Calculated properties

When La3Ga5SnO14 (P321) (-1% biaxial strain in the (0001) plane) is calculated with PBEsol, the volume is 13.0 Å³/atom. When unstrained La3Ga5SnO14 (P321) is measured, the volume is 13.19 Å³/atom (diffraction). We ran PBEsol on K2NaLaF6 (#87) and found that its volume is 17.7 Å³/atom.